DFT results

orthorhombic Ni3Cu3Al2 (space group Pmm2, No. 25); DFT-LDA; energy of formation -0.35 eV/atom
rhombohedral La2PbHfO6 (space group R-3, No. 148); PBE+U; lowest optical phonon at the zone centre (negative if imaginary) 72.49 cm⁻¹
SnSSe (space group P63mc), -0.8% biaxial strain in the (0001) plane; B3PW91; computed smallest direct gap 2.020 eV
monoclinic InAlO3 (space group Cc, No. 9), uniaxially strained by +3% along [010], zero transverse strain; HSE06@PBE; computed smallest direct gap 3.790 eV
monoclinic ordered Mg0.8Zn0.2S (space group C2/m, No. 12); MACE-MPA-0 (machine-learned potential); lowest optical phonon at the zone centre (negative if imaginary) 63.31 cm⁻¹
rhombohedral ordered Al0.8In0.2N (space group R-3m, No. 166); DFT (PBEsol); computed smallest direct gap 3.229 eV; vs measured: Al0.8In0.2N (alloy, P63mc): band gap 4.24 eV (film, along c, 300 K, spectroscopic ellipsometry)
β-strontium disilicide, ε_biax = -0.75% in the (001) plane; DFT (PBEsol); volume 21.9 Å³/atom; vs measured: unstrained SrSi2 (I41/amd): volume 22.63 Å³/atom (diffraction)
rhombohedral Ta5W2C7 (space group R-3m, No. 166), +2.25% (0001) biaxial strain, out-of-plane dimension fixed; PET-OMat-S (machine-learned potential); energy relative to the unstrained cell 23.63 meV/atom; mean in-plane stress, positive in tension 14.65 GPa
tetragonal MgSn5O6 (space group P4mm, No. 99), ε_biax = +0.75% in the (001) plane; r²SCAN+D3(BJ); strain normal to the (001) plane -0.665 %
Al2SeS (space group R3m); SevenNet-0+D3(BJ) (machine-learned potential); volume 22.7 Å³/atom
AgCuS (space group Cmcm), +0.75% biaxial strain in the (100) plane; PBE+D3 (remark: doubtful: the gap is so narrow that the bands may be crossed or inverted); computed smallest direct gap 0.240 eV; vs measured: unstrained AgCuS (room-temperature orthorhombic (beta), Cmc21): band gap 0.9 eV (optical diffuse reflectance)
trigonal PbTaCSn (space group P3m1, No. 156); DFT (PBEsol); density 10.37 g/cm³; mean distance to the nearest neighbour 2.434 Å; lattice constant a 3.331 Å; lattice constant c 17.29 Å; mean distance from the Pb site to its first shell of neighbours 3.109 Å
rhombohedral InBN2 (space group R3m, No. 160); DFT (PBEsol) (remark: doubtful); static permittivity 31.7
Mg2GeSiO6 (space group R3), R3 order with 12% unlike pairs; DFT (PBE); density 4.178 g/cm³; mean distance to the nearest neighbour 1.833 Å; lattice constant a 4.995 Å; lattice constant c 27.07 Å
tetragonal AgV2Sb3 (space group P-4m2, No. 115); DFT (PBEsol); lowest optical phonon at the zone centre (negative if imaginary) 76.47 cm⁻¹
orthorhombic ordered FeSe0.5Te0.5 (space group Pmmn, No. 59); DFT (r2SCAN); net moment 1.18 μB/atom
monoclinic Ca4VCr2O10 (space group Cm, No. 8); DFT (r2SCAN); net moment 0.29 μB/atom
epsilon-FeSi-type nickel monosilicide, under uniaxial strain of -3% in the [111] direction; MACE-MPA-0 (machine-learned potential); volume 11.1 Å³/atom; vs measured: unstrained NiSi (Pnma): volume 12.15 Å³/atom (diffraction)
Sc3YB2N6 (space group Cm), -3% biaxial strain in the (100) plane, other dimensions held; PET-OMAD-S (machine-learned potential); energy relative to the unstrained cell 20.45 meV/atom; mean in-plane stress, positive in tension -7.906 GPa
arsenic triselenide (As2Se3), nanosheet, in-plane uniaxial ε = -1.2%, ⊥ shortest lattice translation; DFT (PBEsol); ionization energy 5.25 eV
orthorhombic ordered Pb3SnSe1.5Te2.5 (space group Amm2, No. 38); hybrid DFT (HSE06) (remark: doubtful: the step to a band edge, which was taken from another method's bands, may not hold here); computed band gap 0.00 eV
cubic Li2PdCd (space group Fm-3m, No. 225), in the unit cell of Li2PdAg; DFT (PBE); lowest optical phonon at the zone centre (negative if imaginary) 102.9 cm⁻¹
orthorhombic FeAlF5 (space group Immm, No. 71); MACE-MPA-0 (machine-learned potential); volume 12.3 Å³/atom; vs measured: volume 11.71 Å³/atom (diffraction)
trigonal NiZnPb2 (space group P-3m1, No. 164); DFT (PBEsol); elastic constant C33 121.9 GPa; elastic constant C44 36.48 GPa; Poisson's ratio (Hill average) 0.321; longitudinal speed of sound in a polycrystal 3.136 km/s; transverse speed of sound in a polycrystal 1.609 km/s; elastic Debye temperature 195.6 K